Relaxed structures from a DFT study of Ti on Si's site in ZrSiO4 (I41/amd)

They can include metastable forms and reference structures, such as a clean host or a free molecule. Learned potentials proposed many of the starting structures, and made any amorphous part.

A periodic cell (O168Si41TiZr42, charge -2), relaxed in r2SCAN:
252
Lattice="-13.2452 0 5.988 -6.6226 -13.2452 0 3.3113 3.3113 14.9701" pbc="T T T"
O -4.516 -8.257 0.312
Si -3.31 -4.967 0.748
O -6.63 -12.896 0.982
O -6.62 -10.282 0.978
O -9.926 -12.81 1.827
O -3.31 -6.186 1.821
O -3.311 -3.747 1.82
Ti -6.626 -11.587 2.244
Si -6.62 -4.959 2.241
Zr -3.298 -1.645 2.245
O -7.843 -8.288 2.665
O -5.402 -8.284 2.665
O -5.396 -1.655 2.672
O -1.219 -1.648 2.666
O -12.047 -11.589 3.331
O -7.838 -4.962 3.315
O -5.401 -4.96 3.314
O -7.932 -11.593 3.51
Si -6.623 -8.276 3.734
Zr -9.93 -4.969 3.74
Zr -3.31 -4.966 3.736
Si -6.615 -1.656 3.744
Zr -9.94 -11.589 3.807
O -9.951 -9.482 4.181
O -9.927 -7.05 4.173
O -3.315 -7.047 4.172
O -9.918 -2.879 4.161
O -3.306 -2.884 4.172
O -3.329 -0.45 4.179
O -13.249 -9.501 4.817
O -6.624 -9.476 4.83
O -13.241 -7.067 4.813
O -6.624 -7.049 4.803
O -6.616 -2.877 4.813
O 0 -0.456 4.83
O -6.623 -0.44 4.819
Zr -13.258 -11.592 5.241
Si -9.936 -8.267 5.247
Zr -13.243 -4.981 5.245
Zr -6.623 -4.967 5.235
Si -9.921 -1.659 5.234
Si -3.313 -1.665 5.245
Zr -6.625 -11.588 5.276
O -17.763 -11.59 5.651
O -15.336 -11.592 5.679
O -11.183 -11.588 5.698
O -11.15 -4.97 5.663
O -8.713 -4.963 5.666
O -4.532 -4.965 5.662
O -2.091 -4.964 5.663
O -8.739 -11.584 5.761
O -15.329 -8.281 6.308
O -11.155 -8.267 6.321
O -8.72 -8.271 6.324
O -4.527 -8.272 6.32
O -11.136 -1.675 6.3
O -8.704 -1.654 6.308
O -4.533 -1.665 6.318
O -2.097 -1.66 6.32
Si -16.563 -11.589 6.746
Zr -13.247 -8.286 6.74
Zr -6.624 -8.28 6.73
Si -9.933 -4.963 6.737
Si -3.312 -4.965 6.731
Zr -13.243 -1.66 6.676
Zr -6.624 -1.655 6.739
Si -9.971 -11.585 6.78
O -13.248 -10.371 7.172
O -6.628 -10.359 7.182
O -13.246 -6.203 7.166
O -6.628 -6.188 7.154
O -13.242 -3.77 7.152
O -6.629 -3.748 7.157
O -6.626 0.433 7.172
O -0.004 0.428 7.182
O -16.57 -10.368 7.815
O -9.975 -10.363 7.848
O -9.936 -6.181 7.811
O -3.31 -6.184 7.802
O -9.933 -3.744 7.809
O -3.314 -3.746 7.804
O -9.949 0.435 7.815
O -3.353 0.437 7.845
Si -13.246 -11.592 8.243
Zr -16.567 -8.288 8.233
Zr -9.936 -8.274 8.245
Zr -3.311 -8.278 8.237
Si -13.245 -4.976 8.23
Si -6.628 -4.969 8.226
Zr -3.314 -1.65 8.239
Zr -9.945 -1.644 8.233
Si -0.002 1.657 8.24
O -14.469 -8.279 8.662
O -12.028 -8.277 8.667
O -7.844 -8.274 8.661
O -5.404 -8.276 8.659
O -7.847 -1.659 8.658
O -5.408 -1.66 8.661
O -1.22 -1.658 8.657
O -12.024 -1.646 8.654
O -14.453 -11.591 9.32
O -12.024 -11.588 9.315
O -14.465 -4.973 9.302
O -12.027 -4.975 9.304
O -7.845 -4.969 9.3
O -5.407 -4.968 9.29
O -1.222 1.656 9.311
O 1.224 1.658 9.3
O -18.566 -11.585 9.497
Si -13.25 -8.278 9.734
Si -6.623 -8.278 9.73
Zr -9.937 -4.964 9.728
Zr -3.311 -4.959 9.709
Si -13.244 -1.656 9.723
Si -6.628 -1.656 9.731
Si 0.001 -1.656 9.726
Zr -16.557 -11.588 9.793
Zr -9.938 -11.584 9.751
O -3.311 -7.053 10.147
O -3.311 -2.864 10.145
O -16.541 -9.481 10.166
O -9.931 -9.491 10.172
O -9.935 -7.054 10.16
O -9.938 -2.885 10.16
O -9.917 -0.451 10.166
O -3.31 -0.431 10.165
O -13.242 -9.492 10.811
O -6.625 -9.498 10.801
O -13.25 -7.057 10.803
O -6.625 -7.057 10.8
O -13.244 -2.884 10.791
O -6.63 -2.877 10.799
O -6.621 -0.441 10.806
O -0.001 -0.439 10.798
Si -16.555 -8.266 11.233
Si -9.932 -8.27 11.237
Si -3.313 -8.274 11.218
Zr -13.245 -4.966 11.224
Zr -6.624 -4.967 11.218
Si -9.931 -1.666 11.233
Si -3.309 -1.653 11.228
Zr -6.615 1.655 11.226
Zr 0.003 1.654 11.222
O -4.533 -4.923 11.612
O -2.088 -4.922 11.613
O -17.756 -11.592 11.747
O -15.31 -11.591 11.681
O -11.154 -4.97 11.653
O -8.717 -4.967 11.65
O -4.524 1.66 11.661
O -2.087 1.659 11.659
O -15.335 -8.266 12.306
O -11.152 -8.269 12.306
O -8.712 -8.27 12.307
O -4.541 -8.272 12.277
O -11.147 -1.663 12.309
O -8.712 -1.667 12.306
O -4.529 -1.653 12.297
O -2.087 -1.653 12.296
Zr -13.244 -8.277 12.727
Zr -6.621 -8.278 12.731
Si -9.934 -4.97 12.723
Si -3.311 -4.93 12.68
Zr -13.245 -1.652 12.716
Zr -6.621 -1.657 12.724
Zr 0.003 -1.657 12.721
Si -3.305 1.661 12.73
Si -9.898 1.654 12.763
O -6.623 -10.375 13.14
O -13.238 -6.185 13.145
O -6.627 -6.181 13.139
O -13.239 -3.745 13.143
O -6.63 -3.747 13.141
O -0.005 0.433 13.143
O -13.23 -10.368 13.155
O -6.609 0.434 13.153
O -3.313 -6.163 13.698
O -16.512 -10.369 13.827
O -9.929 -10.364 13.799
O -9.934 -6.188 13.796
O -9.933 -3.753 13.796
O -3.309 -3.719 13.764
O -9.889 0.43 13.828
O -3.307 0.441 13.798
Zr -9.933 -8.277 14.228
Zr -3.314 -8.278 14.182
Si -13.239 -4.964 14.214
Si -6.631 -4.965 14.216
Zr -9.93 -1.664 14.228
Zr -3.308 -1.646 14.225
Si -6.608 1.655 14.221
Si -0.005 1.653 14.215
O -14.463 -8.275 14.648
O -12.026 -8.276 14.65
O -5.424 -8.277 14.633
O -12.024 -1.659 14.645
O -7.837 -1.667 14.649
O -5.401 -1.655 14.644
O -1.216 -1.649 14.644
O -7.852 -8.277 14.66
O -14.461 -4.965 15.278
O -12.022 -4.966 15.289
O -7.85 -4.972 15.288
O -5.417 -4.95 15.283
O 1.208 1.635 15.284
O -7.824 1.654 15.294
O -5.39 1.655 15.295
O -1.224 1.661 15.288
Si -13.246 -8.278 15.721
Si -6.625 -8.278 15.728
Zr -9.93 -4.973 15.72
Zr -3.31 -4.962 15.654
Si -6.617 -1.663 15.719
Zr -9.923 1.646 15.719
Zr -3.302 1.662 15.724
O -16.557 -9.5 16.147
O -9.942 -7.06 16.149
O -9.931 -2.888 16.143
O -3.31 -2.853 16.132
O -9.931 -0.454 16.144
O -3.308 -0.421 16.148
O -9.941 -9.495 16.151
O -13.245 -9.5 16.788
O -13.246 -7.056 16.788
O -6.614 -7.058 16.798
O -13.241 -2.875 16.785
O -6.618 -2.88 16.792
O -6.615 -0.441 16.787
Si -9.943 -8.278 17.225
Zr -13.243 -4.966 17.207
Zr -6.611 -4.979 17.217
Si -9.931 -1.67 17.217
Zr -6.613 1.653 17.21
O -11.149 -4.97 17.639
O -8.711 -4.97 17.641
O -11.152 1.608 17.609
O -8.706 1.609 17.61
O -4.523 1.656 17.642
O -15.331 -8.274 18.265
O -11.171 -8.279 18.288
O -11.152 -1.672 18.285
O -8.709 -1.672 18.286
Zr -13.252 -8.279 18.721
Si -9.93 -4.974 18.712
Si -9.93 1.616 18.675
O -13.241 -6.18 19.128
O -13.235 -3.746 19.128
O -6.617 2.868 19.128
O -9.93 2.852 19.689
O -9.932 0.404 19.757
Si -13.235 -4.964 20.204
O -12.026 -1.664 20.633

A periodic cell (O168Si41TiZr42, charge -1, atomic moments summing to 0.9 μB), relaxed in r2SCAN:
252
Lattice="-13.2452 0 5.988 -6.6226 -13.2452 0 3.3113 3.3113 14.9701" pbc="T T T"
O -4.52 -8.254 0.31
Si -3.309 -4.967 0.749
O -6.625 -12.897 0.958
O -6.625 -10.282 0.955
O -9.916 -12.81 1.828
O -3.309 -6.187 1.821
O -3.31 -3.746 1.82
Ti -6.63 -11.588 2.245
Si -6.621 -4.96 2.242
Zr -3.296 -1.644 2.247
O -7.843 -8.296 2.665
O -5.403 -8.294 2.664
O -5.395 -1.652 2.671
O -1.219 -1.639 2.666
O -12.045 -11.589 3.33
O -7.84 -4.962 3.316
O -5.402 -4.96 3.315
O -7.934 -11.589 3.537
Si -6.622 -8.28 3.736
Zr -9.931 -4.97 3.74
Zr -3.311 -4.966 3.737
Si -6.614 -1.654 3.744
Zr -9.937 -11.589 3.812
O -9.957 -9.485 4.183
O -9.928 -7.052 4.174
O -3.317 -7.05 4.172
O -9.919 -2.879 4.159
O -3.304 -2.882 4.171
O -3.333 -0.447 4.182
O -13.247 -9.501 4.819
O -6.623 -9.479 4.836
O -13.241 -7.066 4.815
O -6.623 -7.05 4.802
O -6.615 -2.875 4.814
O -0.001 -0.454 4.836
O -6.621 -0.438 4.82
Zr -13.257 -11.592 5.244
Si -9.938 -8.269 5.249
Zr -13.243 -4.981 5.245
Zr -6.622 -4.968 5.235
Si -9.924 -1.66 5.234
Si -3.314 -1.665 5.246
Zr -6.626 -11.589 5.287
O -17.763 -11.59 5.645
O -15.336 -11.59 5.679
O -11.182 -11.587 5.699
O -11.15 -4.968 5.664
O -8.713 -4.963 5.665
O -4.532 -4.964 5.663
O -2.089 -4.965 5.664
O -8.736 -11.586 5.769
O -15.331 -8.284 6.308
O -11.156 -8.268 6.324
O -8.721 -8.273 6.325
O -4.526 -8.275 6.322
O -11.14 -1.679 6.3
O -8.706 -1.651 6.308
O -4.533 -1.666 6.322
O -2.097 -1.658 6.322
Si -16.565 -11.589 6.745
Zr -13.247 -8.286 6.743
Zr -6.625 -8.28 6.732
Si -9.932 -4.962 6.738
Si -3.311 -4.965 6.731
Zr -13.244 -1.656 6.674
Zr -6.624 -1.657 6.742
Si -9.972 -11.585 6.784
O -13.249 -10.372 7.173
O -6.629 -10.359 7.187
O -13.246 -6.202 7.166
O -6.629 -6.188 7.154
O -13.244 -3.768 7.154
O -6.629 -3.748 7.157
O -6.626 0.432 7.173
O -0.005 0.427 7.186
O -16.579 -10.368 7.815
O -9.935 -6.182 7.812
O -3.31 -6.185 7.802
O -9.933 -3.744 7.811
O -3.313 -3.746 7.805
O -9.954 0.436 7.815
O -3.356 0.437 7.849
O -9.978 -10.364 7.852
Si -13.247 -11.592 8.244
Zr -16.569 -8.288 8.234
Zr -9.936 -8.274 8.247
Zr -3.311 -8.278 8.238
Si -13.245 -4.976 8.23
Si -6.628 -4.969 8.226
Zr -3.313 -1.651 8.242
Zr -9.945 -1.643 8.235
Si -0.003 1.656 8.243
O -14.47 -8.281 8.662
O -12.028 -8.278 8.669
O -7.845 -8.274 8.663
O -5.403 -8.275 8.661
O -7.847 -1.658 8.659
O -5.407 -1.658 8.663
O -1.22 -1.658 8.659
O -12.024 -1.639 8.654
O -14.456 -11.59 9.32
O -12.026 -11.589 9.319
O -14.464 -4.974 9.305
O -12.026 -4.976 9.306
O -7.845 -4.969 9.302
O -5.407 -4.969 9.291
O -1.223 1.655 9.315
O 1.223 1.657 9.303
O -18.567 -11.59 9.52
Si -13.252 -8.279 9.734
Si -6.624 -8.278 9.731
Zr -9.936 -4.963 9.73
Zr -3.311 -4.958 9.708
Si -13.244 -1.653 9.725
Si -6.629 -1.655 9.731
Si 0.001 -1.656 9.727
Zr -16.564 -11.589 9.797
Zr -3.315 1.661 9.753
O -3.312 -7.052 10.146
O -3.312 -2.864 10.145
O -16.538 -9.486 10.169
O -9.93 -9.492 10.174
O -9.934 -7.054 10.162
O -9.94 -2.883 10.161
O -9.912 -0.447 10.169
O -3.309 -0.43 10.167
O -13.246 -9.495 10.811
O -6.626 -9.499 10.802
O -13.251 -7.059 10.806
O -6.626 -7.057 10.801
O -13.244 -2.883 10.791
O -6.631 -2.876 10.8
O -6.623 -0.439 10.807
O -0.001 -0.438 10.799
Si -16.554 -8.268 11.234
Si -9.932 -8.27 11.238
Si -3.314 -8.274 11.217
Zr -13.245 -4.966 11.224
Zr -6.624 -4.967 11.218
Si -9.93 -1.664 11.234
Si -3.31 -1.653 11.229
Zr -6.618 1.655 11.228
Zr 0.002 1.654 11.222
O -4.533 -4.92 11.61
O -2.089 -4.92 11.61
O -15.311 -11.592 11.682
O -11.155 -4.969 11.653
O -8.716 -4.967 11.651
O -4.528 1.659 11.662
O -2.089 1.658 11.661
O -17.759 -11.592 11.754
O -15.335 -8.267 12.308
O -11.153 -8.27 12.307
O -8.712 -8.27 12.309
O -4.543 -8.273 12.275
O -11.147 -1.66 12.311
O -8.711 -1.667 12.308
O -4.531 -1.653 12.297
O -2.088 -1.654 12.297
Zr -13.244 -8.277 12.729
Zr -6.621 -8.278 12.731
Si -9.935 -4.97 12.724
Si -3.311 -4.929 12.678
Zr -13.244 -1.653 12.719
Zr -6.621 -1.658 12.725
Zr 0.002 -1.657 12.72
Si -3.307 1.66 12.732
Si -9.898 1.653 12.766
O -6.622 -10.375 13.141
O -13.237 -6.186 13.146
O -6.625 -6.181 13.139
O -13.238 -3.745 13.143
O -6.631 -3.747 13.14
O -0.007 0.433 13.142
O -13.23 -10.368 13.155
O -6.609 0.433 13.154
O -3.312 -6.166 13.692
O -16.509 -10.369 13.83
O -9.932 -10.364 13.8
O -9.934 -6.189 13.797
O -9.932 -3.752 13.797
O -3.31 -3.72 13.765
O -9.887 0.429 13.831
O -3.308 0.439 13.799
Zr -9.933 -8.276 14.229
Zr -3.314 -8.278 14.174
Si -13.238 -4.965 14.214
Si -6.631 -4.965 14.215
Zr -9.931 -1.664 14.229
Zr -3.308 -1.648 14.225
Si -6.608 1.655 14.223
Si -0.005 1.652 14.216
O -14.463 -8.275 14.648
O -12.026 -8.277 14.65
O -5.423 -8.278 14.627
O -12.023 -1.659 14.647
O -7.837 -1.668 14.649
O -5.401 -1.658 14.644
O -1.216 -1.65 14.644
O -7.851 -8.278 14.662
O -14.461 -4.965 15.278
O -12.022 -4.966 15.29
O -7.849 -4.974 15.289
O -5.414 -4.946 15.281
O 1.211 1.632 15.282
O -7.824 1.653 15.295
O -5.389 1.655 15.296
O -1.223 1.663 15.289
Si -13.246 -8.278 15.722
Si -6.621 -8.279 15.728
Zr -9.93 -4.973 15.719
Zr -3.312 -4.968 15.651
Si -6.617 -1.664 15.72
Zr -9.923 1.645 15.719
Zr -3.303 1.661 15.725
O -16.557 -9.5 16.145
O -9.942 -9.495 16.15
O -9.943 -7.06 16.149
O -9.931 -2.888 16.143
O -3.309 -2.856 16.133
O -9.931 -0.456 16.144
O -3.309 -0.422 16.147
O -13.244 -9.5 16.789
O -13.246 -7.055 16.788
O -6.607 -7.058 16.798
O -13.241 -2.875 16.786
O -6.618 -2.882 16.793
O -6.614 -0.442 16.788
Si -9.944 -8.278 17.226
Zr -13.243 -4.965 17.205
Zr -6.61 -4.98 17.217
Si -9.931 -1.67 17.218
Zr -6.613 1.652 17.209
O -11.149 -4.971 17.64
O -8.711 -4.971 17.64
O -11.153 1.606 17.609
O -8.707 1.606 17.608
O -4.523 1.658 17.643
O -15.33 -8.273 18.262
O -11.171 -8.278 18.29
O -11.153 -1.671 18.286
O -8.71 -1.672 18.287
Zr -13.254 -8.279 18.719
Si -9.929 -4.973 18.713
Si -9.93 1.615 18.674
O -13.244 -6.18 19.127
O -13.234 -3.746 19.128
O -6.62 2.868 19.128
O -9.932 2.855 19.684
O -9.931 0.405 19.758
Si -13.237 -4.964 20.203
O -12.025 -1.662 20.632

A periodic cell (O64Si15TiZr16, charge +2), relaxed in HSE06 with forces of up to 0.25 eV/Å left:
96
Lattice="6.6226 -6.6226 5.988 6.6226 6.6226 5.988 -6.6226 -6.6226 5.988" pbc="T T T"
O 1.169 -1.547 2.649
O -1.25 -1.756 2.676
Si -0.038 -1.602 3.749
Zr 3.377 1.688 3.895
O 3.27 -2.855 4.135
O 3.308 -0.42 4.201
O 0.02 -2.83 4.825
O -0.048 -0.38 4.832
Zr 0.03 -4.939 5.243
Si 3.294 -1.658 5.248
O 4.497 -4.916 5.629
O -2.14 -4.98 5.668
O 2.084 -4.931 5.679
O 4.586 1.676 5.718
O 2.165 1.647 5.798
O -4.693 -5.053 5.917
O 2.091 -1.657 6.342
O 4.517 -1.682 6.315
Si 3.311 -4.959 6.739
Zr -0.01 -1.645 6.743
Zr 6.603 -1.62 6.727
Zr 6.576 4.844 6.727
Si -3.293 -4.96 6.763
Si 3.399 1.653 6.82
O 6.33 -6.257 7.08
O -0.023 -6.152 7.144
O 6.702 -3.683 7.075
O -0.029 -3.732 7.154
O 6.635 0.439 7.171
O 6.655 2.835 7.165
O 3.271 -6.176 7.816
O -3.438 -3.745 7.828
O -3.537 -6.119 7.898
Ti 7.573 -4.994 7.87
O 3.366 -3.781 7.864
O 3.395 0.435 7.873
O 3.363 2.867 7.879
Zr -3.343 -8.291 8.243
Zr 3.289 -8.282 8.239
Si -0.035 -4.946 8.22
Zr 3.306 -1.662 8.249
Si 6.639 1.635 8.257
O 5.973 -5.801 8.382
O -1.247 -8.214 8.637
O 1.193 -8.232 8.641
O 1.208 -1.66 8.67
O 5.396 -1.652 8.653
O 7.834 -1.669 8.678
O -1.225 -1.634 8.655
O -1.24 -4.96 9.297
O 1.182 -4.952 9.31
O 5.429 1.663 9.339
O 7.857 1.658 9.318
O 7.914 -4.768 9.608
Si -0.027 -8.227 9.706
Zr 3.176 -4.98 9.699
Si 6.604 -1.664 9.739
Si -0.013 -1.635 9.741
Zr 3.348 1.649 9.721
Zr 9.921 1.674 9.704
O 3.322 -7.07 10.135
O 3.238 -9.526 10.205
O 3.305 -2.875 10.16
O 9.969 -2.845 10.167
O 3.263 -0.426 10.175
O 9.918 -0.405 10.154
O -0.036 -9.459 10.755
O -0.015 -7.025 10.8
O -0.023 -2.88 10.803
O 6.524 -2.88 10.825
O -0.018 -0.426 10.83
O 6.616 -0.434 10.811
Zr -0.103 -11.519 11.127
Si 3.291 -8.276 11.238
Zr 0.022 -4.973 11.248
Si 3.274 -1.652 11.239
Si 9.915 -1.627 11.232
Zr 6.746 -4.937 11.364
O 4.567 -4.962 11.502
O 2.123 -4.974 11.625
O 4.511 -8.296 12.313
O 2.077 -8.22 12.313
O 2.055 -1.671 12.315
O 8.691 -1.661 12.299
O 11.118 -1.657 12.321
O 4.479 -1.587 12.329
Si 3.387 -4.956 12.661
Zr 6.595 -1.615 12.716
O 6.664 -6.162 13.181
O 6.656 -3.729 13.175
O 3.356 -3.74 13.746
O 3.376 -6.156 13.762
Zr 3.3 -8.233 14.227
Si 6.66 -4.945 14.246
O 5.409 -4.935 15.274
O 7.856 -4.948 15.343

A periodic cell (O64Si15TiZr16), relaxed in HSE06 with forces of up to 0.17 eV/Å left:
96
Lattice="6.6226 -6.6226 5.988 6.6226 6.6226 5.988 -6.6226 -6.6226 5.988" pbc="T T T"
O -1.216 -1.641 2.664
O 1.216 -1.641 2.665
Si 0 -1.653 3.738
Zr 3.344 1.655 3.784
O 3.314 -2.87 4.167
O 3.324 -0.441 4.167
O 0.001 -2.871 4.813
O 0 -0.439 4.82
Zr -0.001 -4.967 5.238
Si 3.313 -1.655 5.241
O -4.529 -4.969 5.66
O -2.097 -4.968 5.667
O 2.097 -4.968 5.666
O 4.529 -4.967 5.659
O 2.107 1.655 5.718
O 4.541 1.655 5.677
O 2.096 -1.654 6.314
O 4.529 -1.645 6.313
Si -3.315 -4.968 6.742
Si 3.315 -4.968 6.742
Zr -0.001 -1.663 6.727
Zr 6.624 -1.624 6.695
Zr 6.624 4.933 6.697
Si 3.33 1.655 6.766
O 6.621 -6.26 7.026
O 6.623 -3.675 7.027
O 0 -6.181 7.147
O 0.001 -3.755 7.147
O 6.623 0.445 7.163
O 6.623 2.865 7.163
O -3.326 -6.184 7.816
O 3.327 -6.184 7.815
O -3.327 -3.752 7.816
O 3.326 -3.752 7.816
O 3.338 0.436 7.835
O 3.338 2.873 7.835
Zr -3.316 -8.275 8.231
Zr 3.317 -8.275 8.237
Si 0 -4.968 8.226
Ti 6.623 -4.968 8.233
Zr 3.316 -1.661 8.234
Si 6.623 1.655 8.243
O -1.219 -8.253 8.633
O 1.219 -8.252 8.633
O -1.219 -1.684 8.633
O 1.218 -1.684 8.633
O 5.407 -1.672 8.652
O 7.839 -1.671 8.653
O -1.21 -4.967 9.306
O 1.21 -4.968 9.305
O 5.409 1.654 9.32
O 7.836 1.654 9.321
O 5.331 -4.967 9.441
O 7.915 -4.97 9.442
Si 0 -8.26 9.702
Si 0 -1.676 9.701
Si 6.623 -1.66 9.727
Zr 3.319 1.656 9.742
Zr 9.927 1.656 9.737
Zr 3.28 -4.968 9.775
O 3.309 -9.494 10.155
O 3.3 -7.062 10.155
O 3.3 -2.873 10.155
O 9.945 -2.873 10.155
O 3.309 -0.442 10.154
O 9.937 -0.442 10.155
O 0 -9.483 10.749
O 0 -0.453 10.749
O 0 -7.049 10.79
O 0 -2.886 10.791
O 6.624 -2.875 10.808
O 6.623 -0.442 10.802
Zr 0.001 -11.59 11.178
Si 3.31 -8.278 11.228
Zr 0.001 -4.968 11.229
Si 3.311 -1.657 11.228
Si 9.935 -1.658 11.228
Zr 6.621 -4.969 11.281
O 2.082 -4.968 11.666
O 4.516 -4.968 11.708
O 2.094 -8.268 12.3
O 4.526 -8.277 12.301
O 2.094 -1.667 12.3
O 4.527 -1.659 12.301
O 8.72 -1.658 12.302
O 11.15 -1.668 12.301
Zr 6.621 -1.65 12.716
Si 3.293 -4.968 12.755
O 6.624 -6.189 13.156
O 6.624 -3.747 13.155
O 3.285 -6.187 13.823
O 3.284 -3.749 13.823
Zr 3.307 -8.283 14.219
Si 6.623 -4.968 14.222
O 5.402 -4.968 15.29
O 7.844 -4.968 15.289

A periodic cell (O64Si15TiZr16, charge -1, net moment 1 μB), relaxed in HSE06 with forces of up to 0.22 eV/Å left:
96
Lattice="6.6226 -6.6226 5.988 6.6226 6.6226 5.988 -6.6226 -6.6226 5.988" pbc="T T T"
O -1.216 -1.628 2.663
O 1.217 -1.627 2.663
Si 0 -1.654 3.733
Zr 3.295 1.651 3.808
O 3.31 -2.874 4.166
O 3.327 -0.449 4.166
O 0.001 -2.881 4.801
O 0 -0.461 4.835
Zr -0.001 -4.971 5.237
Si 3.312 -1.66 5.238
O -4.511 -4.972 5.64
O 4.511 -4.971 5.64
O -2.09 -4.971 5.675
O 2.091 -4.972 5.674
O 4.546 1.651 5.684
O 2.113 1.652 5.773
O 2.097 -1.661 6.31
O 4.523 -1.646 6.31
Si -3.317 -4.971 6.742
Si 3.318 -4.971 6.742
Zr 0 -1.67 6.719
Zr 6.624 -1.676 6.667
Zr 6.623 4.978 6.667
Si 3.351 1.651 6.786
O 6.622 -6.273 6.916
O 6.624 -3.67 6.917
O 0 -6.182 7.143
O 0.001 -3.761 7.142
O 6.623 0.435 7.164
O 6.623 2.868 7.164
O -3.343 -6.188 7.813
O 3.344 -6.188 7.813
O -3.344 -3.755 7.813
O 3.343 -3.755 7.813
O 3.359 0.429 7.849
O 3.359 2.873 7.849
Zr -3.322 -8.272 8.23
Zr 3.322 -8.272 8.233
Si 0 -4.971 8.23
Ti 6.622 -4.971 8.23
Zr 3.322 -1.67 8.232
Si 6.623 1.651 8.234
O -1.222 -8.235 8.615
O 1.223 -8.235 8.615
O -1.222 -1.708 8.615
O 1.223 -1.708 8.615
O 5.406 -1.692 8.651
O 7.84 -1.691 8.651
O -1.216 -4.971 9.301
O 1.217 -4.971 9.3
O 5.412 1.651 9.321
O 7.833 1.651 9.322
O 5.323 -4.971 9.547
O 7.923 -4.972 9.547
Si 0 -8.244 9.678
Si 0 -1.7 9.678
Si 6.623 -1.666 9.722
Zr 3.321 1.651 9.746
Zr 9.925 1.652 9.744
Zr 3.327 -4.971 9.798
O 3.313 -9.497 10.154
O 3.297 -7.071 10.154
O 3.297 -2.871 10.154
O 9.948 -2.871 10.154
O 3.314 -0.445 10.154
O 9.933 -0.445 10.154
O 0 -9.481 10.69
O 0 -0.462 10.69
O 0 -7.048 10.78
O 0 -2.895 10.78
O 6.624 -2.86 10.823
O 6.623 -0.439 10.79
Zr 0.001 -11.594 11.174
Si 3.312 -8.282 11.226
Zr 0.001 -4.972 11.226
Si 3.312 -1.66 11.226
Si 9.934 -1.66 11.226
Zr 6.622 -4.972 11.282
O 2.077 -4.971 11.673
O 4.51 -4.971 11.763
O 2.1 -8.268 12.297
O 4.526 -8.284 12.297
O 2.1 -1.674 12.297
O 4.527 -1.658 12.297
O 8.72 -1.658 12.298
O 11.146 -1.675 12.298
Zr 6.622 -1.651 12.706
Si 3.273 -4.971 12.774
O 6.623 -6.203 13.166
O 6.624 -3.74 13.166
O 3.264 -6.194 13.837
O 3.263 -3.749 13.837
Zr 3.301 -8.293 14.219
Si 6.623 -4.971 14.22
O 5.393 -4.971 15.275
O 7.853 -4.971 15.275

A periodic cell (O64Si15TiZr16, charge -2), relaxed in HSE06 with forces of up to 0.21 eV/Å left:
96
Lattice="6.6226 -6.6226 5.988 6.6226 6.6226 5.988 -6.6226 -6.6226 5.988" pbc="T T T"
O -1.218 -1.632 2.667
O 1.218 -1.631 2.666
Si 0.001 -1.654 3.734
Zr 3.296 1.656 3.812
O 3.306 -2.873 4.167
O 3.323 -0.453 4.169
O 0.002 -2.883 4.798
O 0 -0.465 4.835
Zr 0.001 -4.967 5.24
Si 3.307 -1.661 5.24
O -4.501 -4.968 5.644
O 4.503 -4.964 5.645
O -2.083 -4.966 5.681
O 2.085 -4.968 5.681
O 4.546 1.657 5.69
O 2.122 1.655 5.775
O 2.094 -1.66 6.312
O 4.514 -1.647 6.311
Si -3.313 -4.967 6.746
Si 3.314 -4.967 6.746
Zr 0 -1.664 6.713
Zr 6.622 -1.675 6.669
Zr 6.623 4.976 6.666
Si 3.353 1.655 6.788
O 6.619 -6.278 6.938
O 6.631 -3.664 6.945
O 0 -6.18 7.148
O 0 -3.757 7.148
O 6.622 0.441 7.163
O 6.623 2.869 7.165
O -3.337 -6.186 7.812
O 3.336 -6.186 7.813
O -3.334 -3.749 7.813
O 3.336 -3.75 7.814
O 3.359 0.433 7.852
O 3.36 2.876 7.853
Zr -3.325 -8.264 8.234
Zr 3.327 -8.265 8.234
Si 0 -4.968 8.236
Ti 6.618 -4.976 8.235
Zr 3.326 -1.672 8.233
Si 6.623 1.654 8.232
O -1.222 -8.231 8.616
O 1.221 -8.231 8.615
O -1.221 -1.704 8.615
O 1.222 -1.706 8.615
O 5.404 -1.681 8.656
O 7.842 -1.679 8.655
O -1.214 -4.969 9.304
O 1.214 -4.968 9.303
O 5.411 1.654 9.32
O 7.833 1.654 9.32
O 5.313 -4.966 9.529
O 7.929 -4.967 9.525
Si 0 -8.238 9.681
Si 0 -1.698 9.679
Si 6.623 -1.658 9.722
Zr 3.324 -4.968 9.801
Zr 3.319 1.654 9.755
Zr 9.926 1.655 9.756
O 3.314 -9.496 10.155
O 3.3 -7.075 10.157
O 3.299 -2.86 10.156
O 9.944 -2.859 10.156
O 3.316 -0.439 10.157
O 9.932 -0.438 10.158
O 0 -9.469 10.694
O 0.002 -0.467 10.692
O 0.001 -7.044 10.778
O 0.001 -2.891 10.778
O 6.625 -2.846 10.824
O 6.622 -0.429 10.787
Zr 0.001 -11.591 11.201
Si 3.316 -8.284 11.228
Zr -0.001 -4.968 11.227
Si 3.316 -1.652 11.228
Si 9.93 -1.652 11.228
Zr 6.623 -4.967 11.254
O 2.076 -4.968 11.678
O 4.501 -4.966 11.764
O 2.11 -8.268 12.301
O 4.53 -8.284 12.299
O 2.107 -1.669 12.299
O 4.529 -1.654 12.3
O 8.717 -1.652 12.301
O 11.139 -1.67 12.3
Zr 6.623 -1.648 12.701
Si 3.27 -4.967 12.776
O 6.624 -6.2 13.169
O 6.622 -3.735 13.17
O 3.263 -6.189 13.84
O 3.262 -3.747 13.842
Zr 3.297 -8.293 14.222
Si 6.623 -4.968 14.222
O 5.391 -4.968 15.274
O 7.855 -4.967 15.274
